Calculated properties

We ran DD-r2SCANH on BiSeI in Cmc21 and found that its calculated E_gap is 2.25 eV. Experiment gives BiSeI (Pnma) a band gap of 1.29 eV (powder, diffuse reflectance).